Simulation summary

D023 ZrAl3, (1 0 0) face, 8.0 Å film; DFT-PBEsol; vacuum work function 4.32 eV [expt.: ZrAl3 (phase not stated): work function 3.31 eV (1400 K, approximate)]
CrMoCN (P3m1, trigonal); DFT-PBE (remark: doubtful); density of states within about 0.2 eV of the Fermi energy 0.509 states/eV per atom; ⟨vF⟩ 3.961 10⁵ m/s; G_Hill 228.8 GPa; isotropic Young's modulus in the Voigt–Reuss–Hill (VRH) scheme 560.3 GPa; elastic stiffness coefficient c11 573.0 GPa; elastic stiffness coefficient c12 193.3 GPa
Ni3Sn4 (C2/m, monoclinic), (0 0 1) face, 5.1 Å film; PW91; theoretical band gap Eg 0.00 eV [expt.: bulk Ni3Sn4 (C2/m): band gap 0 eV (metallic, no gap)]
MoSSe (P3m1, trigonal), V_Se^{×} center (site 4 of 4), 36-atom cell, from the pure elements; PET-OMat-S+D3(BJ) (machine-learned potential); formation energy 2.98 eV
Mg5ZnO6 (C2/m, monoclinic), Au_Mg center (site 3 of 3), 6.67% Au; DFT-PBEsol; cell spin magnetic moment 1 μ_B; largest on-site spin moment 0.455 μ_B
YSc5N6 (P2/m), neutral Y-on-Sc antisite (site 2 of 3), 24-atom cell, from the pure elements; DFT-PBEsol; formation energy 0.95 eV
Mg2Sn3O8 (P63mc, hexagonal), Au_Mg center (6-fold site), 1 in 4; DFT-r2SCAN; cell spin magnetic moment 0.998 μ_B; largest on-site spin moment 0.554 μ_B
SiGe (Imm2, orthorhombic), (1 1 0) face, 10.3 Å film, hydrogen-capped; DFT-r2SCAN; film thickness t between the outermost non-hydrogen atom centers 7.965 angstrom; minimum interatomic distance excluding H atoms 2.365 angstrom
GaSb; DFT-PBE; lattice parameter along the a axis 6.218 angstrom [expt.: a = 6.096 Å (300 K)]
epsilon-GaTe (P-6m2), P substituting for Te (site 1 of 2), 1 in 16; r2SCAN+D3(BJ) (remark: doubtful: the moment doesn't fit the electron count, so bands are partly filled on this k-mesh); cell spin magnetic moment 0.557 μ_B; largest on-site spin moment 0.047 μ_B
orthorhombic SrCuO2, (0 0 1) face, 6.0 Å film; DFT-PBE; nearest-neighbor distance averaged over all atoms 2.039 angstrom; height difference between the highest and lowest nuclei in the film 4.011 angstrom; shortest interatomic contact 1.851 angstrom
4H hexagonal Ag; DFT-r2SCAN; lattice parameter along the a axis 2.906 angstrom; lattice parameter c 9.483 angstrom; ρ_calc 10.33 g/cm^3; nearest-neighbor distance averaged over all atoms 2.905 angstrom; shortest interatomic contact 2.905 angstrom [expt.: a = 2.886, c = 10 Å (diffraction); Ag (Fm-3m): density 10.5 g/cm³ (bulk)]
GaP, (1 1 0) face, 7.7 Å film; DFT-PBEsol; electron affinity (EA) 4.24 eV [expt.: electron affinity 3.74 eV ((110) face, photoemission ionisation energy less the band gap)]
FeCoSi4 (R-3m, rhombohedral); DFT-PBE; wavenumber of the lowest-lying optical phonon at the Brillouin zone centre (negative if imaginary) 76.12 cm^-1
Ge3N4 (P31c), neutral Ge vacancy (site 2 of 2), 28-atom cell, N-rich; SevenNet-l3i5+D3(BJ) (machine-learned potential); formation energy 9.00 eV
Al5P3As2 (R3m); DFT-PBEsol; lattice parameter along the a axis 3.927 angstrom; lattice parameter c 48.09 angstrom